[MACE-MPA-0 (machine-learned potential)] MgZr4O8 (R-3m) (remark: without LO-TO splitting): highest phonon wavenumber at q = 0 (without LO–TO splitting) = 523 cm-1
[PET-MAD-S 1.6 (machine-learned potential)] CPb3 (P-4m2), +2% biaxial strain in the (001) plane: E_strained − E_unstrained = 3.980 meV atom⁻¹, average in-plane stress (tensile positive) = 1.111 GPa
[PW91] GaAlO3 (R-3c): computed minimum direct energy gap = 2.732 eV [measured: GaAlO3 (alloy, R-3c): band gap 6.45 eV (film, XPS energy-loss onset)]
[PET-MAD-S 1.6 (machine-learned potential)] NiCu₂O₄ (I4₁/a, tetragonal): average volume per atom = 9.6 Å^3/atom
[optB88-vdW] cubic perovskite STO, +2% strain applied along the [001] axis: average volume per atom = 12.2 Å^3/atom [measured: unstrained SrTiO3 (Pm-3m): volume 11.85 Å³/atom (diffraction)]
[r²SCAN] LiTaO₃ (lithium tantalate) (R-3c, rhombohedral): computed minimum direct energy gap = 3.835 eV [measured: LiTaO3 (R3c): smallest direct gap 4.9 eV (298 K)]
[PBEsol] Cd3CuSn2O8 (Pm): magnetic moment per atom = 0.07 μB/atom
[r²SCAN] LaB₆ (lanthanum hexaboride) (Pm-3m, cubic): DOS within ~0.2 eV of EF = 0.127 states/eV per atom, polycrystalline shear modulus in the Voigt-Reuss-Hill approximation = 142.7 GPa, VRH-averaged elastic modulus E = 338.9 GPa, stiffness matrix element C11 = 496.4 GPa, stiffness matrix element C12 = 22.96 GPa, stiffness matrix element C44 = 100.4 GPa [measured: Young's modulus 478 GPa (CaB6 type), C11 453 GPa, C12 18.2 GPa (single crystal, 300 K, sound velocity), C44 90.1 GPa (single crystal, 300 K, sound velocity)]
[LDA] Ge₂ScGaTe₅ (P3m1, trigonal) (remark: doubtful: it includes the strain energy of another functional's geometry): ΔEf = -0.36 eV/atom
[PET-OMat-S (machine-learned potential)] WMo₂Si₆ (C222, orthorhombic), -1% biaxial strain parallel to (010): average volume per atom = 13.4 Å^3/atom
[rev-vdW-DF2] TaPtSe₄ (C2/c, monoclinic), +1.5% strain applied along the [010] axis: DOS within ~0.4 eV of EF = 0.501 states/eV per atom
[r2SCAN+rVV10] SrPbTi2O6 (P4/mmm), +1% biaxial strain in the (001) plane (remark: doubtful): harmonic mean of the directional hole effective masses = 1.486 m_e
[GLLB-SC] YScInN₃ (I4mm, tetragonal), -2% biaxial strain parallel to (100) (remark: doubtful): effective mass of electrons = 0.40 m_e
[MACE-MPA-0 (machine-learned potential)] Mn₂ReCSn (P4/mmm, tetragonal), +1% biaxial strain parallel to (001): average volume per atom = 13.1 Å^3/atom
[PET-OMat-S (machine-learned potential)] Zr₅C₃Si₂ (R-3m, rhombohedral), under 6 GPa pressure: average volume per atom = 15.1 Å^3/atom
[PBE] InSe (indium monoselenide), nanosheet: CBM depth below vacuum = 3.70 eV